Calculated properties

PBEsol run on SnSbTe (P-3m1) finished: volume per atom = 31 Å3/atom
r2SCAN+rVV10 run on SnPb3Se3I2 (R3m) finished: volume per atom = 33 Å3/atom
r2SCAN+rVV10 run on PbGe2Se3 (Ama2) finished: volume per atom = 25 Å3/atom
r2SCAN run on CuGaAlSbTe2 (Imm2) finished: volume per atom = 28 Å3/atom
r2SCAN run on SnAuSrLiP (P4/nmm) finished: volume per atom = 22 Å3/atom
HSE06 run on MoCrMgO4 (Imm2) finished: volume per atom = 11 Å3/atom
r2SCAN run on dithallium tritelluride (Pnma) finished: volume per atom = 36 Å3/atom; vs measured: Tl2Te3 (Cc): volume 32.91 Å³/atom (diffraction)
r2SCAN run on MgNiZnSn (F-43m) finished: volume per atom = 16 Å3/atom
r2SCAN+rVV10 run on CrRb2Cl6 (I4/mmm) finished: volume per atom = 26 Å3/atom
r2SCAN run on AgBe2AlS4 (R3m) finished: volume per atom = 16 Å3/atom
r2SCAN run on AgLi2 (P6/mmm) finished: volume per atom = 16 Å3/atom
HSE06 run on CdCN2 (R-3m) finished: volume per atom = 13 Å3/atom; vs measured: volume 13.10 Å³/atom (diffraction)
r2SCAN+rVV10 run on RbBrF (R-3m) finished: volume per atom = 31 Å3/atom
r2SCAN run on Pd2Ca2NH (Pmmm) finished: volume per atom = 16 Å3/atom
r2SCAN run on ZrBeSi (P63/mmc) finished: volume per atom = 15 Å3/atom
r2SCAN+rVV10 run on NaZnPS4 (I-4) finished: volume per atom = 21 Å3/atom